Simulation summary

Lu<sub>2</sub>HfO<sub>4</sub>S (Cmc2<sub>1</sub>, orthorhombic) / r2SCAN / crystal density: 9.41 g/cm³ / crystal binding energy relative to isolated atoms: 7.22 eV/atom
La2CuRhO6 (R-3), transition: Curie / PBE+U linear response / linear-response Curie–Weiss temperature Θ<sub>CW</sub>: 264 K / energy width of the spin-wave dispersion from a linear-response (LR) calculation: 431 meV / spin stiffness D from linear-response theory: 751 meV Å²
FeTiO3 (Pna21) / r2SCAN+U / volume: 10.2 Å³/atom [experiment: FeTiO3 (R-3): volume 10.53 Å³/atom (diffraction)]
LuCoSi<sub>2</sub> (Cmcm, orthorhombic) / r2SCAN / crystal density: 8.03 g/cm³ / crystal binding energy relative to isolated atoms: 5.26 eV/atom / D(E<sub>F</sub>): 0.285 per eV per atom
Tl<sub>4</sub>BaSnTe<sub>4</sub> (R-3m, rhombohedral) / r2SCAN+rVV10 / volume: 35.8 Å³/atom
Sc3B5C (Amm2) / r2SCAN / formation enthalpy: -0.84 eV/atom
KTiI<sub>3</sub> (Cmcm, orthorhombic) / PBE / calculated smallest valence-to-conduction band separation at the same k-point: 0.08 eV
PtBi<sub>2</sub>I (Pmma, orthorhombic) / r2SCAN / formation enthalpy: -0.13 eV/atom
OsOCl<sub>3</sub> (P4<sub>2</sub>/mnm, tetragonal) / r2SCAN+rVV10 / total magnetic moment per atom: 0.00 Bohr magnetons per atom
KSiO2(OH) (P21) / r2SCAN+rVV10 / crystal density: 2.44 g/cm³ / decomposition energy ΔE<sub>d</sub> (compound minus competing phases): 10 meV atom⁻¹ / crystal binding energy relative to isolated atoms: 5.14 eV/atom
ThNi2Si (P63/mmc) / r2SCAN / calculated electronic band gap: 0.00 eV
K3NaO2 (P-4m2) / r2SCAN / volume: 19.8 Å³/atom